We ran r2SCAN+rVV10 on a neutral Si vacancy in Zr3SiO8 (P-43m) (48-atom cell, from the pure elements) (remark: doubtful: it includes the strain energy of another functional's geometry) and found that its defect formation energy is 14.73 eV. When a neutral Mg vacancy (site 1 of 2) in Mg3ZnO4 (R-3m) (32-atom cell, from the pure elements) is calculated with PBE, the defect formation energy is 7.54 eV. When eta2-AlCu is calculated with MACE-MPA-0 (machine-learned potential), the volume is 14.0 Å³ per atom. Experimentally, it has a volume of 14.03 Å³/atom (diffraction). When a neutral Se antisite on the Te site in NiTeSe (P3m1, No. 156) (relative to the pure elements, supercell of 27 atoms) is calculated with PBEsol, the defect formation energy is -0.03 eV.